First-principles data

With DFT (r2SCAN), we obtain for Zn2TiO4 (I4/mmm) a cell volume per atom of 11.1 Å3/atom. Experiment gives Zn2TiO4 (P4322) a volume of 10.81 Å³/atom (diffraction).
With hybrid DFT (HSE06), we obtain for Po3 Sc4 Te1 (Pm$\bar{3}$m, No. 221) a calculated band gap E$_g$ of 0.00 eV.
With DFT (r2SCAN), we obtain for C2 Sc1 Ta1 (Pmmn, No. 59) a density of states within about 0.2 eV of the Fermi energy of 0.115 states/eV per atom.
With SCAN, we obtain for AlB2-type NbB2 (P6/mmm) a density of states within about 0.2 eV of the Fermi energy of 0.336 states/eV per atom and an average Fermi velocity of 8.416 10⁵ m/s.
With PET-OMAD-S (machine-learned potential), we obtain for BaSrCu2Si2 (P-6m2) a single-crystal elastic constant C44 of 22.81 GPa, a ν$_H$ of 0.337, a longitudinal wave speed c$_L$ in a polycrystal of 4.084 km/s, a polycrystalline transverse sound velocity of 2.025 km/s and a Debye temperature derived from elastic moduli of 237.6 K.
Calculations on UAsS (I4/mmm) with DFT-PBEsol yield an a-axis length of 3.820 angstrom, a c of 15.67 angstrom, a density of 10.02 g/cc and an average nearest-neighbour interatomic distance of 2.714 angstrom. Experiment gives UAsS (PbFCl type, P4/nmm) a density of 9.326 g/cm³ (X-ray diffraction).
With DFT (r2SCAN), we obtain for BaAg2As2 (I4/mmm) (at 1 GPa) an a-axis length of 4.547 angstrom, a c of 11.21 angstrom, a density of 7.208 g/cc, an average nearest-neighbour interatomic distance of 2.821 angstrom, a distance from silver to the closest atom in its first coordination shell of 2.727 angstrom and a distance from Ag to its farthest first-shell neighbor of 2.727 angstrom. In experiments on BaAg2As2 (I4/mmm) at ambient pressure, a = 4.603, c = 10.867 Å (295 K, diffraction).
Calculations on Pt4NiCu5 (P4/mmm) (+1% biaxial strain in the (001) plane) with TM yield a magnetic moment of 0.05 μ_B/atom.
Calculations on Ag1 Co3 Ru3 (R3m, No. 160) with PET-OMat-S (machine-learned potential) (remark: without LO-TO splitting) yield a highest phonon wavenumber at q = 0 (without LO–TO splitting) of 257 cm-1.
Calculations on Ca1 S3 Sn2 (I4/mmm, No. 139) with DFT (LDA) (remark: doubtful: the gap is so narrow that the bands may be inverted) yield a hole effective mass (harmonic mean over directions) of 0.079 mₑ.
Calculations on HfZr3STe7 (P3m1) (-0.8% biaxial strain in the (0001) plane) with r²SCAN+D3(BJ) yield a density of states within about 0.4 eV of the Fermi energy of 0.260 states/eV per atom, an energy relative to the unstrained structure of 1.336 meV/atom and a half-trace of the in-plane stress tensor (compression negative) of -0.790 GPa.
With DFT (r2SCAN), we obtain for Bi1 Cl6 Li2 Tl1 (R$\bar{3}$, No. 148) (at 2 GPa) a hole effective mass (harmonic mean over directions) of 0.666 mₑ.